First-principles data

Formula  Symmetry  Case  Functional  Remark  Result  lab value
Ba2MnB2O6  C2/m  no spin  MS1  doubtful: the cell isn't fully relaxed  V/N 12.3 Å^3/atom  -
Rb2SnBrI3  I4mm  -  OFR2  -  calculated band gap 1.03 eV  -
orthorhombic Fe<sub>3</sub>C<sub>2</sub>  Cmcm  -  SevenNet-l3i5 (machine-learned potential)  -  arithmetic mean of the Voigt and Reuss shear moduli 88.69 GPa; Young's modulus (Voigt–Reuss–Hill average) 240.9 GPa; Voigt-Reuss-Hill Poisson ratio ν<sub>VRH</sub> 0.358; isotropic aggregate V<sub>P</sub> 7.370 km/s; isotropic aggregate V<sub>S</sub> 3.464 km/s; θ<sub>D</sub> from elastic constants 566.4 K  -
Ag2MgSiO4  I-4  -  r2SCAN  -  calculated density 5.326 g/cm³; average distance from each atom to its closest neighbor 1.863 Å; unit cell dimension a 4.960 Å; lattice constant c 8.417 Å; mean bond length between the Mg site and its 4 nearest neighbours 1.938 Å  -
tetragonal Cu<sub>5</sub>Nb<sub>3</sub>Ti<sub>2</sub>  P4/mmm  -  PBEsol+SOC  -  calculated band gap 0.00 eV  -
C49 ZrSi<sub>2</sub>  -  at 20 GPa  LDA  -  V/N 14.3 Å^3/atom  ZrSi2 (Cmcm) at ambient pressure: volume 16.79 Å³/atom (diffraction)
tetragonal ZnCo<sub>2</sub>Y<sub>3</sub>  P4/mmm  -  PBEsol+SOC  -  calculated band gap 0.00 eV  -
trigonal MoW<sub>2</sub>Se<sub>4</sub>Te<sub>2</sub>  P3m1  +1.5% biaxial strain in the (0001) plane, other dimensions held  r²SCAN+D3(BJ)  -  strain energy 6.238 meV per atom; half-trace of the in-plane stress tensor (compression negative) 2.947 GPa  -
WMoO6  R3m  -1.5% biaxial strain in the (0001) plane  vdW-DF-C09  -  effective mass of electrons 0.78 m_0  -
chalcopyrite GaCuTe<sub>2</sub>  -  +3% uniaxial strain along [100]  HSE06  -  effective mass of electrons 0.10 m_0  -
orthorhombic Pt<sub>6</sub>GeSi<sub>2</sub>  Cmmm  -  PET-OMAD-S (machine-learned potential)  -  isotropic aggregate V<sub>S</sub> 1.924 km/s; θ<sub>D</sub> from elastic constants 258.3 K  -
orthorhombic Al<sub>5</sub>PtNi<sub>2</sub>  Imm2  -  SevenNet-l3i5 (machine-learned potential)  -  heat of formation -0.52 eV atom⁻¹  -